compound & symmetry & case & observed & method & atomic volume [A^3/atom] \\
\hline
CuAu-type CuInS2 & - & - & CuInS2 (I-42d): volume = 21.04 Å³/atom (diffraction) & r2SCAN+D3(BJ) & 20.9 \\
Ca2Mg2AgAu3Zn2 & C2 & - & - & MACE-MPA-0 (machine-learned potential) & 21.3 \\
ZrIr7 & Fm-3m & - & - & PET-OMat-S (machine-learned potential) & 15.1 \\
Mg6RhPt5 & Cmmm & uniaxial strain ε = -1.5% along [010] & - & GGA-PBEsol & 15.2 \\